Compound & Space group & System & Theory & Remark & Result & observed \\
\hline
ZrGe3O8 & Cmmm & - & rigid-ion Morse (force field) & - & bulk modulus K 276 GPa & - \\
trigonal HfZrSSe$_{3}$ & P3m1, #156 & ε$_{biax}$ = +1.5% in the (0001) plane, all other strains zero & PBE+D3(BJ) & - & min. optical phonon freq. at Γ (imag. as negative) 25.34 cm⁻¹ & - \\
B2 NiAl & Pm-3m & - & MEAM (force field) & without LO-TO splitting & top zone-centre optical mode 307 cm⁻¹ & - \\
tetragonal Pb$_{2}$NbRuO$_{6}$ & P4/mmm, #123 & (001)-plane biaxial strain: -0.75% & DFT (PBE) & - & N(E) within ~0.2 eV of E$_{F}$ 0.270 states/eV per atom; electron spin polarization in an energy window around E$_{F}$ -48.83 %; highest spin moment of any atom 0.835 μB; strain-induced change in total energy 1.933 meV/atom; direction-averaged in-plane stress σ$_{ip}$ (positive for tension) -2.821 GPa & - \\
monoclinic SbSeS & C2/m, #12 & - & vdW-DF-C09 & - & average electron effective mass 0.24 m_0 & - \\
HgSb3 & Pm-3m & - & MACE-MPA-0 (machine-learned potential) & - & atomic volume 26.9 Å³/atom & - \\
hexagonal MoSeTe & P$\bar{6}$m2, #187 & - & r2SCAN meta-GGA & - & calculated band gap 0.40 eV & - \\
monoclinic Fe$_{7}$Ni & C2/m, #12 & - & PET-OMat-S (machine-learned potential) & - & atomic volume 11.5 Å³/atom & - \\
orthorhombic Sr$_{2}$TiHfO$_{6}$ & Amm2, #38 & - & MACE-MPA-0 (machine-learned potential) & - & atomic volume 13.4 Å³/atom & - \\
orthorhombic NbWC$_{2}$ & Pmm2, #25 & - & DFT (PBE) & - & N(E) within ~0.2 eV of E$_{F}$ 0.624 states/eV per atom; average v$_{F}$ 3.612 10⁵ m/s & - \\
monoclinic TaNbO$_{5}$ & P2/m, #10 & - & DFT (PBEsol) & - & calculated band gap 1.97 eV & - \\
rhombohedral ScSbSe$_{2}$Te & R3m, #160 & ε_[1$\bar{1}$00] = +0.75%, uniaxial & r2SCAN+rVV10 & - & atomic volume 27.4 Å³/atom & - \\
beta-Y2Si2O7 & C2/m & -1.6% biaxial strain in the (100) plane & DFT (PBE) & doubtful & direction-averaged hole mass m$_{h}$ (harmonic mean) 2.086 m_0 & - \\
trigonal ZrMoCN & P3m1, #156 & ε_[0001] = +1.5%, uniaxial & r2SCAN meta-GGA & - & N(E) within ~0.2 eV of E$_{F}$ 0.740 states/eV per atom; average v$_{F}$ 3.007 10⁵ m/s; strain-induced change in total energy 1.621 meV/atom; uniaxial stress (+ tensile, − compressive) 3.586 GPa & - \\
NiGe & P6/mmm & - & DFT (PBE) & - & N(E) within ~0.2 eV of E$_{F}$ 0.679 states/eV per atom & - \\
hexagonal MoReTe$_{4}$ & P$\bar{6}$m2, #187 & at 1.5 GPa & DFT-LDA & - & N(E) within ~0.2 eV of E$_{F}$ 0.609 states/eV per atom; highest spin moment of any atom 0.000 μB & - \\
BaSnGe3O9 & P-6c2 & at 16 GPa & rigid-ion Morse (force field) & - & atomic volume 13.9 Å³/atom & BaSnGe3O9 (P-6c2) at ambient pressure: volume = 15.04 Å³/atom (diffraction) \\
tetragonal CdAlGaS$_{4}$ & I$\bar{4}$, #82 & ε$_{biax}$ = -3% in the (110) plane, all other strains zero & DFT (PBE) & - & average electron effective mass 0.26 m_0 & - \\
YSc2In3N6 & P3m1 & - & DFT (PBEsol) & - & lattice constant a 3.293 Å; length of lattice vector c 15.83 Å; crystal density 6.784 g cm⁻³; average nearest-neighbor distance ⟨d$_{NN}$⟩ 2.295 Å & - \\
rhombohedral GaBP$_{2}$ & R3m, #160 & ε_[0001] = +0.5%, uniaxial & MACE-MPA-0 (machine-learned potential) & - & atomic volume 15.9 Å³/atom & - \\
trigonal Mg$_{2}$CdZnTe$_{4}$ & P3m1, #156 & P3m1 atomic arrangement with 20% mixed pairs & DFT-LDA & - & calculated band gap 1.11 eV & - \\
monoclinic ZrTi$_{2}$NbSi$_{8}$ & Pm, #6 & - & PET-OMAD-S (machine-learned potential) & - & Hill shear modulus 93.47 GPa; polycrystalline Young's modulus (Hill) 228.2 GPa; Voigt-Reuss-Hill Poisson ratio ν$_{VRH}$ 0.221; longitudinal wave speed c$_{L}$ in a polycrystal 7.406 km/s; transverse elastic wave velocity in the polycrystal 4.434 km/s; elastic Debye temperature θ$_{D}$ 596.5 K & - \\
orthorhombic MgSiO$_{3}$ (magnesium metasilicate) & Imm2, #44 & Imm2 before geometry optimization & PBE+D3 & - & average electron effective mass 0.36 m_0 & - \\
cubic WCu & Pm$\bar{3}$m, #221 & - & DFT (PBE) & - & heat of formation 0.63 eV/atom & - \\